Formula; Symmetry; System; Functional; Volume per atom [Å^3/atom]; experiment
monoclinic Be3ZnSeTe3; Pm, monoclinic; -; BEEF-vdW; 23.3; -
TiMo7; P4/mmm; -; EAM (force field); 15.8; -
trigonal Hf3NbGa2N2; P3m1, trigonal; -; PBEsol; 14.8; -
chalcopyrite CdGeAs2; -; -1.5% axial strain in the [110] direction; PBEsol; 24.8; -
trigonal Li3LaSb2; P-3m1, trigonal; -; HSE06; 22.9; -
ZnCd4SSe4; Imm2; -; PET-OMat-S (machine-learned potential); 27.8; -
Cs2AcLaSe4; P2/m; -; r²SCAN+SOC; 37.7; -
tetragonal ZrTiPd2Cu2Al2; P-4m2, tetragonal; -; r2SCAN; 15.0; -
cubic InNiSn; F-43m, cubic; -; r²SCAN+rVV10; 19.4; -
rhombohedral AgAsO3; R-3, rhombohedral; -; PET-OMat-S (machine-learned potential); 12.5; AgAsO3 (Pca21): volume 13.57 Å³/atom (diffraction)
cubic K6OTe2; Fm-3m, cubic; -; PBEsol; 32.8; -
iridarsenite (IrAs2); -; -; PET-OMat-S (machine-learned potential); 18.1; volume 17.34 Å³/atom (diffraction)
orthorhombic HfTaW4; Cmmm, orthorhombic; -; PBEsol; 16.6; -
GaIn4As3N2; Imm2; -; PET-OMat-S (machine-learned potential); 22.1; -
tetragonal BaIn2O4; I41/amd, tetragonal; -; SevenNet-l3i5 (machine-learned potential); 16.9; BaIn2O4 (P21/c): volume 14.68 Å³/atom (diffraction)
Ti3NbPt2; P4/mmm; -; GAM; 16.4; -
orthorhombic Ti6CuRu2Zn3; Cmmm, orthorhombic; -; HSE06; 14.8; -
NbRu5Si4; P4/mmm; -; PET-OMat-S (machine-learned potential); 13.3; -
rhombohedral Ag2TlBiCl6; R3, rhombohedral; biaxially strained by +3% in the (0001) plane; r²SCAN+SOC; 28.7; -
trigonal ordered PtSe1.2Te0.8; P3m1, trigonal; +0.75% axial strain in the [11-20] direction; rVV10; 23.5; -
rhombohedral MgSc2SnO6; R3, rhombohedral; external pressure of 8 GPa; PBEsol; 10.9; -
trigonal Ge2SSe2Te; P3m1, trigonal; -; r²SCAN+rVV10; 23.3; -
tetragonal TiTaO4; I41md, tetragonal; -; PBEsol; 11.1; -
tetragonal CsHg4P2As; P4/mmm, tetragonal; -; SG4; 26.0; -
B3As2Sb; Imm2; +1.5% uniaxial strain along [010]; TM; 15.0; -
rhombohedral MgSnBr6; R-3, rhombohedral; biaxially strained by +1.5% in the (0001) plane; SevenNet-0 (machine-learned potential); 31.5; -
tetragonal FeZn2Cu; P4/mmm, tetragonal; -; PBEsol; 12.1; -
omega-Ti; -; -; GFN1-xTB (tight binding); 18.3; Ti (P63/mmc): volume 17.66 Å³/atom (diffraction)
tetragonal Cu2ZnSnS4; I-42m, tetragonal; +0.75% axial strain in the [100] direction; r2SCAN; 19.8; unstrained Cu2ZnSnS4 (I-4): volume 20.02 Å³/atom (293 K, diffraction)
orthorhombic Cs2CaTeS; Ima2, orthorhombic; -; r2SCAN; 44.4; -
triclinic Na4H4TeS3; P1, triclinic; -; r2SCAN; 18.3; -
InGa4PSb4; I-4; -; optB86b-vdW; 28.3; -